Calculated properties

NaCa₂SbO (#123); r2SCAN+rVV10; crystal density 3.83 g cm⁻³; energy above the lowest-energy combination of other phases 29 meV/atom; crystal binding energy relative to isolated atoms 4.11 eV/atom
Pd3SnO8 (P21/c), temperature: 900, bands: hse06, doping: 19; Boltzmann transport with scattering in proportion to the density of states (r2SCAN's bands fitted to HSE06's, with spin-orbit coupling); Seebeck coefficient at 900 K and an electron concentration of 10¹⁹ cm⁻³ (scattering rate proportional to the DOS) -572 uV/K; Seebeck coefficient at 900 K and a hole concentration of 10¹⁹ cm⁻³ (scattering rate proportional to the DOS) 626 uV/K
(BF₃)(SOClF)(CF₄)₂ (#1); r2SCAN+D4; crystal density 2.11 g cm⁻³; energy above the lowest-energy combination of other phases 13 meV/atom
D022 TaPt₃, spin-orbit: if heavy; the Boltzmann equation for a metal (on r2SCAN's electron-phonon coupling, with PBEsol's spin-orbit correction); phonon-limited electrical resistivity at 300 K 13.98 micro-ohm cm; electrical resistivity due to phonon scattering at 300 K in the direction of highest conductivity (r²SCAN plus any spin-orbit coupling correction) 10.52 micro-ohm cm; resistivity anisotropy ρ_max/ρ_min (r2SCAN, with any spin-orbit correction) 1.59; electronic mean free path ℓ at T = 300 K from r²SCAN, with any spin–orbit coupling correction included 11.4 nm; Drude relaxation time at 300 K (r2SCAN, with any spin-orbit correction) 18.3 fs; r2SCAN square-wire resistivity ρ (w = 8 nm, T = 300 K, any SOC correction included) 22.7 micro-ohm cm
FeO (I-4m2); r2SCAN+U; max. atomic moment 3.30 Bohr magnetons; volume magnetization μ_0M 0.00 T; energy of the lowest non-ferromagnetic order relative to the ferromagnetic state -127 meV per magnetic atom [measured: FeO (Fm-3m): ordered moment = 4.03 μB (for Fe, for the composition Fe₀.₉₉O, at 8 K, by neutron diffraction, on a powder)]
ScTiN₂ (#166), double counting: following, bands: r2scan, kelvin: 600, wavelength: 633; r2SCAN+DMFT at 600 K with no U on the anions, paramagnetic, from the conductivity under 0.5 eV; plasma energy from the DMFT conductivity integrated up to 0.5 eV 5.54 eV
Zn₃GaAl₄ (#166); DFT (r2SCAN); crystal density 4.97 g cm⁻³; energy above the lowest-energy combination of other phases 43 meV/atom; crystal binding energy relative to isolated atoms 2.66 eV/atom; Fermi-level density of states 0.35 per eV per atom
Ba₂Mg₁₇ (#166); DFT (r2SCAN); magnetic moment per atom 0.00 μB per atom
CrMoF₆ (#148); r2SCAN+U+rVV10; crystal density 4.40 g cm⁻³; energy above the lowest-energy combination of other phases -6 meV/atom
CuVF₅ (#15); DFT (r2SCAN); shear modulus of elasticity 32 GPa; elastic modulus 80 GPa
SrSe₃ (#85), temperature: 300; Boltzmann equation in r2SCAN+rVV10; lattice thermal conductivity (κ_xx + κ_yy + κ_zz)/3 at 300 K (r2SCAN, BTE) 0.90 W/(m K); r2SCAN BTE phonon thermal conductivity κ_ph in the direction of poorest heat conduction at 300 K 0.80 W/(m K); κ_L anisotropy (max/min) at 300 K from the r²SCAN phonon BTE 1.41; r2SCAN+vdW average phonon linewidth-to-frequency ratio at 300 K 3.2 %; wave-like tunneling fraction of the lattice thermal conductivity at 300 K from r2SCAN with van der Waals corrections 27 %
LiBa₂InTe₃ (#156); hybrid DFT (HSE06); calculated E_g^dir 2.12 eV; calculated electronic band gap E_g with SOC included 1.77 eV